In the lab, LiGaS2 (Pna21) shows an optical gap of 4.02 eV (at 80 K, from a Tauc plot of absorption, on a single crystal) and a density of 2.94 g/cm³ (calculated X-ray density). r²SCANh predicts that LiGaS2 (I-42d, tetragonal) has a computed Eg (direct) of 4.29 eV, a density ρ of 2.92 g cm⁻³ and a formation energy with respect to competing phases of -105 meV/atom.
HSE06 predicts that Cs2PbO3 (Cmcm, orthorhombic) has a computed Eg (direct) of 2.97 eV.
HSE06 gives KSr2LaTe4 (P2_1/m, monoclinic) a computed Eg (direct) of 1.30 eV.
GGA-PBE predicts that Cs3FeBr5 (I4/mcm) has a computed Eg (direct) of 0.17 eV.
In the lab, CaZn2N2 (trigonal, isostructural to CaMg2N2, P-3m1) shows a band gap of 1.98 eV (ceramic, 10 K, photoluminescence). HSE06 predicts that CaZn2N2 (P6_3/mmc, hexagonal) has a computed Eg (direct) of 1.61 eV.
HSE06 gives Hf3Ni3Sb4 (I-43d, cubic) a computed Eg (direct) of 0.99 eV.
r²SCAN+rVV10 predicts that CsCoS2 (Immm, orthorhombic) has a computed Eg (direct) of 0.37 eV.
HSE06 predicts that Na4Ag6Hg2S7 (Fmm2, orthorhombic) has a computed Eg (direct) of 1.66 eV.
GGA-PBE gives phase II KNO3 a computed Eg (direct) of 3.01 eV.
In experiments on CaFe2O4 (Pnma), the band gap is 1.9 eV (p-type). GGA-PBE gives CaFe2O4 (C222_1, orthorhombic) a computed Eg (direct) of 1.34 eV.
r²SCAN+rVV10 predicts that Rb3SbSe2F4 (C2, monoclinic) has a computed Eg (direct) of 2.00 eV.
r²SCAN gives CaMo2O4 (I-4m2, tetragonal) a computed Eg (direct) of 0.80 eV.